DFT results

HSE06 predicts that hexagonal AuC$_{2}$Nb$_{4}$S (space group #187) has a theoretical band gap of 0.00 eV.
HSE06 gives orthorhombic OPb (space group #44) (+1.6% (001) biaxial strain, out-of-plane dimension fixed) a theoretical band gap of 2.08 eV. In the lab, unstrained OPb (phase not stated) shows a band gap of 2.76 eV.
HSE06 predicts that tetragonal BaK$_{2}$O$_{7}$Ta$_{2}$ (space group #139) has a theoretical band gap of 3.51 eV.
HSEsol predicts that Y2O3 (space group R-3c) has a theoretical band gap of 6.00 eV. When Y2O3 (Ia-3) is measured, the optical gap is 5.61 eV (polycrystal, Tauc analysis of the UV absorption edge).
PBEsol gives barium nickel oxide (BaNiO₂) (space group Cmcm, No. 63) (+1.2% shear, axes [001] and [010]) a theoretical band gap of 0.34 eV.
PBEsol+D3(BJ) gives tetragonal Al$_{5}$P$_{4}$Sb (space group #119) a theoretical band gap of 0.53 eV.
PBEsol predicts that Lu4PAsBiSb (space group P2/m) has a theoretical band gap of 0.00 eV.
evGW0@PBEsol predicts that tetragonal AlBe$_{2}$CuS$_{4}$ (space group #121) has a theoretical band gap of 3.52 eV.